Calculated properties

Compound & Symmetry & System & Method & Volume [Å³ per atom] & lab value \\
\hline
MoPt$_{2}$Cu & #47 & - & DFT-r2SCAN & 14.4 & - \\
SrNiRuGe$_{2}$ & #119 & (001)-plane biaxial strain: +3% & rMS-RPBEl & 19.0 & - \\
Sc3SiO & Pm-3m & - & MACE-MPA-0 (machine-learned potential) & 16.4 & - \\
Al$_{3}$P$_{2}$Sb & #119 & uniaxially strained by +1% along [001] & PET-MAD-S 1.6+D3(BJ) (machine-learned potential) & 23.0 & - \\
skippenite (Bi$_{2}$Se$_{2}$Te) & - & (0001)-plane biaxial strain: +1.5% & r2SCAN+D3(BJ) & 31.2 & unstrained Bi2Se2Te (R-3m): volume 29.43 Å³/atom (diffraction) \\
γ-TiAl & #123 & - & r2SCAN+D3(BJ)-ATM & 15.9 & - \\
Ni$_{5}$PdB$_{6}$ & #8 & - & r2SCAN+rVV10 & 9.1 & - \\
In6PAs5 & P-4m2 & - & r2SCAN+D3(BJ)-ATM & 27.7 & - \\
Z-phase TaCrN & P4/nmm & +1% biaxial strain in the (100) plane & DFT-PBEsol & 11.0 & - \\
InGa$_{2}$Al$_{3}$P$_{6}$ & #156 & - & DFT-HSE06 & 21.2 & - \\
Mg2Si & Fm-3m & +3% biaxial strain in the (110) plane & SevenNet-0+D3(BJ) (machine-learned potential) & 21.3 & unstrained Mg2Si (Fm-3m): volume 21.34 Å³/atom (diffraction) \\
TiP$_{2}$S$_{6}$ & #146 & - & PET-OMAD-S+D3(BJ) (machine-learned potential) & 19.5 & TiP2S6 (Fdd2): volume 24.13 Å³/atom (diffraction) \\
Ni$_{5}$Pt$_{3}$Al$_{2}$ & #6 & - & PET-OMat-S (machine-learned potential) & 12.8 & - \\
Ca$_{3}$N$_{2}$ & #164 & (10$\bar{1}$0)-plane biaxial strain: -2.4% & r2SCAN+D3(BJ)-ATM & 16.6 & - \\
PdAg$_{5}$ & #65 & - & r2SCAN+D3(BJ)-ATM & 16.6 & - \\
In$_{4}$PSb$_{3}$ & #156 & - & mBEEF & 32.7 & - \\
Ti2TaCN2 & Imm2 & - & r2SCAN+rVV10 & 10.1 & - \\
CsRbPb$_{2}$Cl$_{6}$ & #31 & - & DFT (LDA) & 29.1 & - \\
TaW5 & Cmmm & - & PET-OMat-S (machine-learned potential) & 16.4 & - \\
In$_{2}$Ga$_{2}$PSb$_{3}$ & #156 & uniaxially strained by +1.6% along [0001] & DFT-r2SCAN & 30.1 & - \\
ZnHgSSe & Cc & - & DFT-r2SCAN & 24.1 & - \\
Al$_{5}$P$_{2}$As$_{3}$ & #119 & - & PBEsol+D3(BJ) & 21.6 & - \\
TlHgRhI$_{6}$ & #149 & - & DFT-HSE06 & 40.6 & - \\
La4S4TeSe & C2/m & - & AM05 & 34.1 & - \\